* La2TaN3O (space group Immm, #71), (100) face, 9.9 Å thick: r2SCAN+rVV10 calculated bandgap energy 1.12 eV
* h-tungstic oxide (space group P6/mmm, #191), Pt_W, 11.1% Pt doping: CAM-B3LYP (remark: doubtful: the run may have ended in a false, metastable or unconverged electronic or spin state) calculated largest energy gap near the Fermi level 0.845 eV, calculated energy gap between occupied and unoccupied states 0.000 eV, highest spin moment of any atom 0.593 μB; vs measured: WO3 (P6/mmm): band gap = 2.81 eV (nanostructure, UV-vis diffuse reflectance)
* Cu3Au-type PdCu3, As_Cu, site fraction 1/24: PBEsol mean density of states in a window of roughly ±0.4 eV centred on EF 0.319 states/eV per atom
* K2PdS2 (space group Pbam, #55), (100) face, 6.8 Å thick: HSE06 conduction band minimum below the vacuum level 1.15 eV
* Ba2MgSn6 (space group P-3m1, #164), (10-10) face, 12.0 Å thick: HSE06 calculated bandgap energy 0.00 eV
* Cd8S4SeTe3 (space group Pm), As substituting for S (site 2 of 4), 1 in 8: HSE06 ΔE_sub 2.20 eV
* WNi2Cu (space group P4/mmm): r2SCAN+rVV10 mean density of states in a window of roughly ±0.2 eV centred on EF 0.524 states/eV per atom, mean Fermi velocity ⟨vF⟩ 4.538 10⁵ m/s
* La9In3O2 (space group P-3m1), Sn substituting for In (site 2 of 2), 1 in 6: MS-PBEl (remark: doubtful: it includes the strain energy of another functional's geometry) ΔE_sub -0.54 eV